Task: estimate the r2SCAN result for Ge₃SSeTe (space group P3m1).
Answer: bulk modulus 34 GPa

Task: estimate the MACE-MPA-0 (machine-learned potential) result for KO₃Br (space group R3m) (+1.5% shear strain between [0001] and [11-20]).
Answer: energy relative to the unstrained cell 0.128 meV/atom and shear stress 0.139 GPa

Q: What does r2SCAN give for Pb3SnTi2O9 (space group Cmmm) (at 1.5 GPa) (remark: doubtful)?
A: The electron effective mass is 1.30 m_e.

Q: What does PET-OMat-S (machine-learned potential) give for Mo₂RuCu intermetallic (space group P4mm) (remark: without LO-TO splitting)?
A: The highest zone-center phonon is 218 cm-1.

Q: What does PBE give for ZrOSe (space group F-43m)?
A: The theoretical band gap is 0.9 eV.

Task: estimate the PBE result for the indium gallium oxide InGaO₃ (space group R32) (-1.5% biaxial strain in the (11-20) plane).
Answer: electron effective mass 0.17 m_e

Task: estimate the WC result for B2 YZn (space group Pm-3m).
Answer: bulk modulus 68 GPa
In experiments on it, the bulk modulus is 62 GPa.

Q: What does HSE06@PBE give for the ruthenium oxide RuO₄ (space group C2/c) (+1.6% uniaxial strain along [001], other dimensions held)?
A: The theoretical smallest direct gap is 3.805 eV.

Task: estimate the SevenNet-l3i5 (machine-learned potential) result for MgNi2O4 (space group Fddd) (remark: not the ground state).
Answer: volume 10 Å³/atom

Q: What does HSEsol give for the palladium antimonide PdSb₃ (space group Im-3)?
A: The theoretical band gap is 0.0 eV.

Task: estimate the PET-OMAD-S (machine-learned potential) result for paraelectric NbLiO₃ (-1% biaxial strain in the (11-20) plane).
Answer: energy relative to the unstrained cell 2.010 meV/atom and mean in-plane stress, positive in tension -3.081 GPa

Q: What does SevenNet-l3i5 (machine-learned potential) give for Cr3NiSb4 (space group P-3m1)?
A: The formation energy is 0.0 eV/atom.

Task: estimate the r2SCAN result for the copper sulfide Cu₂S (space group Pn-3m).
Answer: volume 20 Å³/atom
As measured, Cu2S (P43212) has a volume of 15.02 Å³/atom (diffraction).

Q: What does SCAN give for Zr₃GeO₈ (space group Amm2) (remark: doubtful)?
A: The hole mass (harmonic mean over directions) is 1.783 m_e.

Task: estimate the GFN1-xTB (tight binding) result for ordered In₀.₅Ga₀.₅P (space group P3m1).
Answer: volume 24 Å³/atom

Q: What does PBEsol give for 6H-GeC (space group P63mc) (started as P63mc (form 1))?
A: The shear modulus (Hill average) is 152.3 GPa, the Young's modulus (Hill average) is 358.8 GPa, the energy relative to the P3m1 structure is -0.85 meV/atom, the Poisson's ratio (Hill average) is 0.178 and the Vickers hardness (empirical estimate) is 23.00 GPa.